Calculated properties

Crystal	Symmetry	System	Method	Remark	Result	experimental value
Zr$_{3}$Ti$_{3}$N	P1	at 6 GPa	r2SCAN	-	density of states within about 0.2 eV of the Fermi energy 0.857 states/eV per atom	-
Ni$_{6}$Zn$_{2}$N	P4/mmm	-	r2SCAN	-	density of states within about 0.2 eV of the Fermi energy 0.693 states/eV per atom	-
PdCu$_{4}$Ag$_{2}$In$_{2}$	C2/m	-	LDA	doubtful: it includes the strain energy of another functional's geometry	heat of formation -0.04 eV/atom	-
Ge8SiC7	P3m1	-	GFN1-xTB (tight binding)	doubtful: it relaxed to a cell whose proportions differ from the given one's by over 8%	mean atomic volume 14.3 A^3/atom	-
MoRu3NiSi7	Pmm2	-	optPBE-vdW	-	density of states within about 0.4 eV of the Fermi energy 0.485 states/eV per atom	-
Nb$_{2}$Ti$_{3}$V$_{4}$	P$\bar{3}$m1	ε$_{biax}$ = -1% in the (0001) plane	PET-OMat-S (machine-learned potential)	-	E(ε) − E(0) 0.905 meV/atom; average in-plane stress (σ$_{xx}$ + σ$_{yy}$)/2 (tensile > 0) -0.768 GPa	-
RuGe4	P3121	-	BEEF-vdW	-	mean atomic volume 18.1 A^3/atom	-
FeCo$_{4}$AgGa$_{2}$	P4/mmm	in the FeRh$_{4}$AgGa$_{2}$ lattice	SCAN+rVV10	-	total magnetic moment per atom 1.14 μB per atom	-
Ag$_{2}$Cu$_{3}$Al$_{5}$	Cm	ε$_{biax}$ = -2.4% in the (100) plane	r2SCAN	-	longest Al bond length in the first coordination shell 3.255 Å; relative change in the (100) interplanar spacing 1.793 %	-
MgHg$_{3}$Se$_{4}$	C2/m	-	HSE06	-	mean atomic volume 24.7 A^3/atom	-
Fe$_{5}$CoGa$_{2}$	Pbam	-	GAM	-	total magnetic moment per atom 1.77 μB per atom	-
Cu2GeS3	Imm2	+4.5% biaxial strain in the (100) plane	PBEsol	-	theoretical bandgap energy 0.00 eV	unstrained Cu2GeS3 (Cc): band gap 1.59 eV (exciton photoluminescence)
SmS2	P21/c	-	PBEsol	-	mean atomic volume 20.3 A^3/atom	-
Li6TaBiO8	Fmm2	-	PBEsol	-	m$_{e}$* 0.96 m_e	-
Ti$_{5}$VFe$_{6}$	Immm	-	r2SCAN	doubtful: it includes the strain energy of another functional's geometry	heat of formation -0.18 eV/atom	-
SrCuSe$_{2}$	Cmcm	ε$_{biax}$ = +1.2% in the (001) plane	r2SCAN	-	longest Cu bond length in the first coordination shell 2.427 Å; relative change in the (001) interplanar spacing -0.562 %	-
Cd$_{4}$GeSiO$_{8}$	P2/m	-	SevenNet-l3i5+D3(BJ) (machine-learned potential)	-	B$_{0}$ 173 GPa	-
CsNa$_{2}$Bi	R$\bar{3}$m	-	rMGGAC	-	m$_{e}$* 0.15 m_e	-
CsPbInBr$_{5}$Cl	P1	-	PBEsol+D3	-	m$_{e}$* 1.18 m_e	-
C$_{10}$H$_{10}$Br$_{2}$N$_{2}$Pd	C2/m	(100)-plane biaxial strain: -3%, cell clamped out of plane	r²SCAN+rVV10	-	E(ε) − E(0) 2.976 meV/atom; average in-plane stress (σ$_{xx}$ + σ$_{yy}$)/2 (tensile > 0) -1.518 GPa	-
BaAl$_{2}$ZrO$_{6}$	R32	-	PBEsol	-	theoretical bandgap energy 3.07 eV	-
ZnGaSnSb$_{3}$	Imm2	-	PBEsol	-	Θ$_{D}$ (elastic) 220.5 K	-
NdS3	Cmcm	-	rev-vdW-DF2	-	density of states within about 0.2 eV of the Fermi energy 0.671 states/eV per atom; spin polarisation near the Fermi level 73.56 %; maximum local spin moment 2.807 μ_B	-
AgCuInTe$_{3}$	Cm	-	HSE06	-	density of states within about 0.2 eV of the Fermi energy 0.381 states/eV per atom	-